DFT results

orthorhombic perovskite strontium plumbate by rVV10 => lattice parameter a 6.138 Å, lattice parameter b 8.482 Å, cell length c 5.965 Å [lab value: a = 5.954 Å (powder, diffraction, on the paper's own axes)]
NaSc(SeO3)2 in Pnma, No. 62 by HSEsol => lattice parameter a 12.677 Å, lattice parameter b 5.453 Å, cell length c 8.093 Å [lab value: a = 12.807, b = 5.465, c = 8.141 Å (298 K, diffraction, on the paper's own axes)]
tetragonal dimanganese boride by BLYP => lattice parameter a 5.118 Å, cell length c 4.228 Å [lab value: a = 5.148, c = 4.208 Å (CuAl2 type, X-ray diffraction)]
HfAu in P4/nmm, No. 129 by r2SCAN+D3 => lattice parameter a 3.473 Å, cell length c 6.301 Å [lab value: a = 3.46 Å (TiCu type (B11))]
Y5Pb3 in P6_3/mcm, No. 193 by PBE0 => lattice parameter a 9.016 Å, cell length c 6.646 Å
Ba5(BO3)3F in Pnma by B3LYP => lattice parameter a 7.749 Å, lattice parameter b 15.182 Å, cell length c 10.374 Å [lab value: a = 7.608, b = 14.83, c = 10.287 Å (orthorhombic, Sr5(BO3)3F type, Pnma setting, X-ray diffraction, on the paper's own axes)]
AlB2-type titanium diboride by HSE06 => lattice parameter a 3.014 Å, cell length c 3.202 Å [lab value: a = 3.028, c = 3.228 Å]
alpha-gallium fluoride by r2SCAN => lattice parameter a 4.937 Å, cell length c 13.103 Å [lab value: a = 5, c = 12.97 Å (VF3 type)]
Ba6Al4(B6O13)(B6O14)(BO3)2 in P-1, No. 2 by HSE06+D3 => lattice parameter a 6.979 Å, lattice parameter b 13.795 Å, cell length c 14.640 Å, lattice angle α 86.53 degrees, interaxial angle β 89.05 degrees, interaxial angle gamma 83.35 degrees
orthorhombic cadmium stannate by r2SCAN+D4 => lattice parameter a 5.576 Å, lattice parameter b 9.895 Å, cell length c 3.192 Å [lab value: a = 5.546, b = 9.888, c = 3.193 Å (diffraction, on the paper's own axes)]
delta-tantalum nitride in Fm-3m, No. 225 by r2SCAN => lattice parameter a 4.399 Å [lab value: a = 4.336 Å (δ, fcc)]
hcp Tm in P63/mmc by PBEsol => lattice parameter a 3.499 Å, cell length c 5.421 Å [lab value: a = 3.537, c = 5.562 Å (hcp, 293 K)]
CoGa2O4 in Imma by RPBE => lattice parameter a 5.867 Å, lattice parameter b 6.064 Å, cell length c 8.567 Å
TiCl4 (titanium tetrachloride) in P2_1/c, No. 14 by BLYP (remark: it relaxed far from the starting structure) => lattice parameter a 17.601 Å, lattice parameter b 11.606 Å, cell length c 17.639 Å, interaxial angle β 102.08 degrees
Ru2Si3 (ruthenium sesquisilicide) in Pbcn, No. 60 by revPBE => lattice parameter a 11.168 Å, lattice parameter b 9.032 Å, cell length c 5.585 Å [lab value: a = 10.991, b = 8.905, c = 5.495 Å (diffraction, on the paper's own axes)]
KEuPSe4 in P21/m by rVV10 => lattice parameter a 6.900 Å, lattice parameter b 6.944 Å, cell length c 8.967 Å, interaxial angle β 107.79 degrees [lab value: a = 6.847, b = 6.952, c = 9.044 Å (crystal structure refinement, on the paper's own axes)]